First-principles data

Compound	Space group	System	Functional	Remark	Formation energy per atom [eV/atom]	expt.
MnRh2Al4	P4/mmm	-	r²SCAN	-	-0.78	-
C4Hf5O	No. 71	-	r²SCAN	-	-1.51	-
Ni-Au-Sn compound NiAuSn	No. 216	-	r²SCAN	-	0.13	-
In4NP2Sb	No. 6	-	LDA	doubtful: it includes the strain energy of another functional's geometry	-0.03	-
Zr3VSb2As2	P-6m2	-	SevenNet-0 (machine-learned potential)	-	-0.75	-
CoPd2CuSn4	P3m1	-	r²SCAN	-	-0.20	-
Au5Al3	P4/mmm	-	PBEsol+D3	doubtful: it includes the strain energy of another functional's geometry	-0.37	-
AgCuHf2K2S6	No. 38	-	rev-vdW-DF2	-	-1.34	-
ZrScGa4	P6/mmm	-	RPA@r²SCAN	-	-0.54	-
yttrium palladium zinc oxide Y2PdZnO6	No. 148	-	HSE06	-	-2.26	-
Al6P4SbAs	C222	-	vdW-DF-C09	-	-0.47	-
Al2B5Sb7	No. 119	-	r²SCAN	-	0.28	-
GePb3S2SeTe	No. 107	-	revTPSS	doubtful: it includes the strain energy of another functional's geometry	-0.38	-
In4N2PSb	No. 8	-	PET-OMat-S (machine-learned potential)	doubtful: it includes the strain energy of another functional's geometry	0.30	-
Nb-Ni-Au compound Nb6NiAu	No. 200	-	SevenNet-l3i5 (machine-learned potential)	-	-0.05	-
titanium manganese iridium germanide TiMnIrGe	No. 216	-	HSE06	-	-0.41	-
Fe-Co compound FeCo7	No. 225	-	PET-OMat-S (machine-learned potential)	-	0.01	-
Ba-Pt-Al compound Ba2PtAl	No. 160	-	rev-vdW-DF2	-	-0.61	-
Cu4CdHgCl8	Amm2	-	r²SCAN	-	-0.74	-
Sc-Pd-Zn compound Sc3Pd4Zn2	No. 12	-	LDA	doubtful: it includes the strain energy of another functional's geometry	-0.76	-
lead bismuth sulfide Pb2Bi2S5	No. 156	P3m1 configuration, 21% heteroatomic pairs	PET-OMAD-S (machine-learned potential)	doubtful: it includes the strain energy of another functional's geometry	-0.39	-
vanadium aluminum carbide MAX phase	-	-	LDA	doubtful: it includes the strain energy of another functional's geometry	-0.57	formation enthalpy = -188 kJ/mol (give or take 0.037, at 298 K, from a reaction's equilibrium temperature)
Pb2CaNAs	P4/mmm	-	r²SCAN	-	-0.14	-
Mg2Sn2P3As	C2	-	PET-MAD-S 1.6 (machine-learned potential)	-	-0.41	-
Ag2LiS3SeV	No. 8	-	vdW-DF3-opt2	-	-0.65	-
cobalt nickel vanadium phosphide CoNiV2P4	No. 164	-	r²SCAN	-	-0.67	-
barium zincate	No. 129	-	LDA	-	-2.45	-
Ag2Cu2InMgSc2	No. 115	-	PET-MAD-S 1.6 (machine-learned potential)	-	-0.26	-
yttrium cobalt manganese oxide Y2CoMnO6	No. 148	-	vdW-DF-cx	doubtful: it includes the strain energy of another functional's geometry	-2.66	-
Hf-Zr-Fe compound HfZrFe4	No. 164	-	OFR2	doubtful: it includes the strain energy of another functional's geometry	-0.26	-
Fe2NiIrGe8	Immm	-	r²SCAN	-	0.06	-
hexagonal ε-niobium nitride	-	-	PET-OMat-S (machine-learned potential)	-	-0.92	NbN (phase not stated): formation enthalpy = -236.4 kJ/mol (298.15 K)